crystal	symmetry	observed	theory	result
K2SO4	Pnma	a = 5.77 Å (oP28, on the paper's own axes)	rev-vdW-DF2	a-axis lattice constant 7.454 Å; b-axis lattice constant 5.743 Å; lattice parameter c 10.046 Å
BaLa2ZnO5	I4/mcm, #140	a = 6.91, c = 11.598 Å (diffraction)	BLYP	a-axis lattice constant 7.040 Å; lattice parameter c 11.855 Å